Calculated properties

compound, symmetry, system, functional, remark, result, measured
orthorhombic hafnium germanate, Cmmm, "(001) biaxial strain, ε∥ = +2%, ε⊥ = 0", LAK, -, "mh* (harmonic average over directions) 1.806 m_e; energy relative to the unstrained structure 10.67 meV atom⁻¹; average in-plane normal stress (+ tensile, − compressive) 8.851 GPa", -
4H-Cu, P63/mmc, -, MACE-MPA-0 (machine-learned potential), -, lowest zone-centre optic mode frequency (negative when imaginary) 75.36 cm⁻¹, -
trigonal ZrTaSnSe6, P3m1, at a pressure of 4 GPa, PBE+D3(BJ), -, a 3.604 Å; unit-cell parameter c 17.40 Å; density ρ 7.336 g cm⁻³; nearest-neighbor distance averaged over all atoms 2.641 Å; average Zr-site bond length (6 nearest neighbors) 2.652 Å, -
Sn2Pb3CGe4, Imm2, -, PBEsol, -, V/N 27.4 Å³ per atom, -
orthorhombic CuTaTe3, Amm2, -, PET-OMAD-S (machine-learned potential), -, V/N 24.0 Å³ per atom, -
Cu2FCl, P4/mmm, -, LDA, -, V/N 12.8 Å³ per atom, -
monoclinic ScCu3In2O6, C2/m, under uniaxial strain of +1.5% in the [010] direction, r2SCAN, -, me* 0.56 m_e, -
monoclinic NiPdAl2, P2_1/m, -, SevenNet-0 (machine-learned potential), -, lowest zone-centre optic mode frequency (negative when imaginary) 101.3 cm⁻¹, -
tetragonal Mg2CdZnS4, I-42m, -, PET-MAD-S 1.6 (machine-learned potential), -, formation energy per atom -1.30 eV/atom, -
In5Ga3, Pmmm, +4.5% shear strain between [001] and [010], PBEsol, -, shearing stress (τ) 0.143 GPa, -
defect chalcopyrite HgAl2S4, -, at a pressure of 2 GPa, PBEsol, -, V/N 21.2 Å³ per atom, HgAl2S4 (I-4) at ambient pressure: volume = 22.07 Å³/atom (diffraction)
La2CrFeO6, R-3, -, PBE, doubtful, mean density of states in a window of roughly ±0.2 eV centred on EF 1.201 states/eV per atom, -